Simulation summary

compound, space group, case, functional, volume per atom [Å3/atom], measured
NiPtGeSi, Pmc2₁, -0.5% (001) biaxial strain, PET-OMat-S (machine-learned potential), 14.5, -
rocksalt SnTe, -, -, r2SCAN, 32.2, volume 31.11 Å³/atom (diffraction)